L21 ZrNi₂Al
functional: PBEsol
density of states within about 0.2 eV of the Fermi energy: 0.800 states/eV per atom
average Fermi velocity: 3.504 10⁵ m/s

MoB (space group Cmcm), on the lattice of NbB
functional: PBEsol
density of states within about 0.2 eV of the Fermi energy: 0.527 states/eV per atom
average Fermi velocity: 5.091 10⁵ m/s
ħω_p (directional average): 6.162 eV
ρ0λ averaged over transport directions: 7.569 10⁻¹⁶ Ω m²

Ta₂WRu (space group P4/mmm)
functional: PBEsol
density of states within about 0.2 eV of the Fermi energy: 0.449 states/eV per atom
modulus of rigidity (Hill average): 108.2 GPa
VRH Young's modulus: 286.5 GPa
elastic modulus C11: 433.2 GPa
elastic modulus C12: 208.2 GPa
elastic modulus C13: 175.2 GPa

molybdenum (Mo), P = 15 GPa
functional: PBEsol
density of states within about 0.2 eV of the Fermi energy: 0.608 states/eV per atom
average Fermi velocity: 8.356 10⁵ m/s
ħω_p (directional average): 9.387 eV
ρ0λ averaged over transport directions: 5.450 10⁻¹⁶ Ω m²
experiment: Mo (Im-3m): product of resistivity and mean free path 6.2 10⁻¹⁶ Ω m² (film, 295 K, by Fuchs' model, Fuchs-Sondheimer fit of resistivity against thickness); Mo (Im-3m) at ambient pressure: plasma energy 7.46 eV (Drude fit by eye to infrared optical constants)

RuCoNiAl₃ (space group P4mm), lattice fixed to that of RuIrNiAl₃
functional: LDA
density of states within about 0.2 eV of the Fermi energy: 0.417 states/eV per atom

Al (space group Fm-3m), +1% biaxial strain in the (110) plane
functional: RPBE
density of states within about 0.2 eV of the Fermi energy: 0.412 states/eV per atom
average Fermi velocity: 14.52 10⁵ m/s
ħω_p (directional average): 12.45 eV
ρ0λ averaged over transport directions: 5.064 10⁻¹⁶ Ω m²
experiment: unstrained Al (Fm-3m): plasma energy 14.76 eV (Drude parameter), product of resistivity and mean free path 7.6 10⁻¹⁶ Ω m² (single crystal, by Fuchs' model, residual resistivity against thickness)

RuCuAl2 (space group P4/mmm)
functional: revPBE
density of states within about 0.2 eV of the Fermi energy: 0.302 states/eV per atom
average Fermi velocity: 6.497 10⁵ m/s

HfTiC (space group R3m)
functional: r2SCAN
density of states within about 0.2 eV of the Fermi energy: 0.610 states/eV per atom
average Fermi velocity: 3.251 10⁵ m/s

hcp rhenium (space group P6₃/mmc), -1.2% (0001) biaxial strain
functional: PBE
density of states within about 0.2 eV of the Fermi energy: 0.769 states/eV per atom
elastic strain energy: 10.25 meV per atom
⟨σ∥⟩ (tension positive): -9.811 GPa

Li₃Au (space group Fm3̄m), -1.5% uniaxial strain parallel to [001]
functional: LDA
density of states within about 0.2 eV of the Fermi energy: 0.326 states/eV per atom
average Fermi velocity: 7.280 10⁵ m/s
elastic strain energy: 0.039 meV per atom
applied uniaxial stress (σ > 0 for tension): -0.065 GPa

Ti₂TaC₂N (space group P3̄m1), lattice fixed to that of Hf₂TaC₂N
functional: optB88-vdW
density of states within about 0.2 eV of the Fermi energy: 0.409 states/eV per atom

CdSe (space group Fm-3m)
functional: vdW-DF-C09
remark: doubtful
density of states within about 0.2 eV of the Fermi energy: 0.164 states/eV per atom